Simulation summary

Within PET-MAD-S 1.6 (machine-learned potential), Cs1 Ge2 I6 Rb1 (space group No. 6) is found to have a formation energy from the elements of -1.04 eV atom⁻¹.
Au1 C2 Cs1 N2 (space group No. 148) was studied in SevenNet-0 (machine-learned potential), where its stiffness matrix element C44 equals 3.33 GPa, its polycrystalline Poisson's ratio ν (Hill average) equals 0.331, its longitudinal acoustic velocity (polycrystalline average) equals 2.298 km s⁻¹, its polycrystalline shear wave velocity equals 1.156 km s⁻¹ and its Debye temperature ΘD from the average sound velocity equals 122.2 K.
Within rev-vdW-DF2, Ge1 Sc4 Te7 (space group No. 164) is found to have a calculated VBM–CBM gap of 0.40 eV.
In experiments on unstrained HfTiO4 (Pbcn), the density is 7.21 g/cm³. hafnium titanate (space group No. 119) (+0.5% equibiaxial strain in (110)) was studied in LDA, where its a equals 3.852 Å, its cell parameter along the c axis equals 10.01 Å, its ρ equals 6.489 g/cc, its average nearest-neighbor distance ⟨dNN⟩ equals 1.966 Å, its distance from titanium to the closest atom in its first coordination shell equals 1.956 Å and its longest Ti bond length in the first coordination shell equals 1.962 Å.
Within rev-vdW-DF2, Ba3SnI8 (space group P3m1) is found to have a formation energy from the elements of -1.75 eV atom⁻¹.
Mo3 S8 W1 (space group No. 44) was studied in vdW-DF-C09 (remark: doubtful: it includes the strain energy of another functional's geometry), where its formation energy from the elements equals -1.26 eV atom⁻¹.
As measured, HfGeO4 (I41/a) has a volume of 10.34 Å³/atom (diffraction). hafnium germanate (space group No. 119) was studied in SevenNet-l3i5 (machine-learned potential), where its atomic volume equals 12.6 Å^3/atom.
Within PET-OMAD-S (machine-learned potential), Al10 Mo1 W1 (space group No. 149) (+1% equibiaxial strain in (0001)) is found to have a strain energy Es of 2.356 meV per atom and an average in-plane stress (σxx + σyy)/2 (tensile > 0) of 2.459 GPa.
Experiment gives unstrained AlN (2H, P63mc) a band gap of 6.2 eV (direct). aluminium nitride (lattice fixed to that of GaN) was studied in HSE06, where its calculated VBM–CBM gap equals 4.97 eV.
N3 Nb2 Ta1 (space group No. 187) (under biaxial strain of +3% in the (0001) plane, other dimensions fixed) was studied in r²SCAN, where its D(E) averaged from about 0.2 eV below to about 0.2 eV above EF equals 0.069 states/eV per atom, its strain energy Es equals 47.08 meV per atom and its average in-plane stress (σxx + σyy)/2 (tensile > 0) equals 21.85 GPa.
C1 N1 Zr2 (space group No. 166) (under biaxial strain of +3% in the (0001) plane, other dimensions fixed) was studied in r²SCAN, where its average nearest-neighbor distance ⟨dNN⟩ equals 2.369 Å, its distance from zirconium to the closest atom in its first coordination shell equals 2.364 Å and its longest Zr bond length in the first coordination shell equals 2.382 Å.
Cu1 Lu1 S3 Sr1 (space group No. 63) (under biaxial strain of +3% in the (001) plane, other dimensions fixed) was studied in PET-OMAD-S (machine-learned potential), where its strain energy Es equals 16.19 meV per atom and its average in-plane stress (σxx + σyy)/2 (tensile > 0) equals 3.962 GPa.